Calculated properties

orthorhombic Mg₆Ge₂Si (Immm)
functional: hybrid DFT (HSE06)
theoretical minimum direct energy gap: 0.79 eV
theoretical E_g (with SOC): 0.47 eV

trigonal ZrGe₂O₆ (P-31m)
functional: hybrid DFT (HSE06)
theoretical minimum direct energy gap: 5.50 eV

triclinic Te₃SeO₈ (P-1)
functional: hybrid DFT (HSE06)
theoretical minimum direct energy gap: 3.98 eV

monoclinic YV₃O₉ (C2/c)
functional: hybrid DFT (HSE06)
theoretical minimum direct energy gap: 4.31 eV

hexagonal LuGaO₃ (P6₃cm)
functional: hybrid DFT (HSE06)
theoretical minimum direct energy gap: 4.60 eV
ρ_calc: 8.19 g/cm³
energy relative to competing phases: 14 meV/atom
observed: LuGaO3 (phase not stated): density 8.8 g/cm³

orthorhombic SrCa(CO₃)₂ (Pmc2₁)
functional: DFT (r2SCAN)
theoretical minimum direct energy gap: 5.55 eV

rock-salt RbCl (Fm-3m)
functional: hybrid DFT (HSE06)
theoretical minimum direct energy gap: 6.35 eV
observed: band gap 8.2 eV (rocksalt, 80 K, direct, Γ15(3/2)-Γ1 interband threshold, optical absorption)

tetragonal TaVO₄ (I4₁md)
functional: hybrid DFT (HSE06)
theoretical minimum direct energy gap: 2.81 eV

monoclinic Na₆Si₂Se₇ (C2/c)
functional: hybrid DFT (HSE06)
theoretical minimum direct energy gap: 3.29 eV
theoretical E_g (with SOC): 3.23 eV

tetragonal MgZn₃Te₄ (I-42m)
functional: r2SCANh
theoretical minimum direct energy gap: 2.53 eV
theoretical E_g (with SOC): 2.25 eV
ρ_calc: 5.09 g/cm³
energy relative to competing phases: 13 meV/atom
observed: MgZn3Te4 (alloy, F-43m): band gap 2.4 eV (UV-vis-NIR transmittance)

rhombohedral Bi₂Sb₂Te₃Se₃ (R3m)
functional: HSE06+D3
theoretical minimum direct energy gap: 0.37 eV
theoretical E_g (with SOC): 0.19 eV
ρ_calc: 7.40 g/cm³
energy relative to competing phases: 1 meV/atom

orthorhombic ScAsTe (Pnma)
functional: hybrid DFT (HSE06)
theoretical minimum direct energy gap: 0.66 eV
theoretical E_g (with SOC): 0.51 eV

tetragonal K₂AuI (I4₁/amd)
functional: hybrid DFT (HSE06)
theoretical minimum direct energy gap: 3.68 eV
theoretical E_g (with SOC): 3.55 eV

orthorhombic BaZn₂O₃ (Cmc2₁)
functional: hybrid DFT (HSE06)
theoretical minimum direct energy gap: 3.54 eV
theoretical E_g (with SOC): 3.54 eV
ρ_calc: 5.81 g/cm³
energy relative to competing phases: 9 meV/atom

KCu2NbSe4 (Ama2)
functional: DFT (r2SCAN)
theoretical minimum direct energy gap: 1.66 eV

tetradymite (Bi₂Te₂S) (R-3m)
functional: hybrid DFT (HSE06)
theoretical minimum direct energy gap: 0.78 eV
observed: band gap 0.22 eV (polycrystal, from the Seebeck coefficient against temperature)